Calculated properties

Within r²SCAN, Ca5MgTe5S [Cm] (-1.5% biaxial strain in the (100) plane) is found to have a mean atomic volume of 29.5 Å^3/atom. Within PBEsol, orthorhombic-I HfO₂ [Pbca, no. 61] (+1% uniaxial deformation along [100]) is found to have a mean atomic volume of 10.9 Å^3/atom. In the lab, unstrained HfO2 (Pbca) shows a volume of 11.04 Å³/atom (diffraction). Within LDA, ZrSnS2Te2 [P-3m1] is found to have a mean atomic volume of 25.4 Å^3/atom. Within r²SCAN, half-Heusler LiInGe [F-43m] is found to have a mean atomic volume of 21.0 Å^3/atom.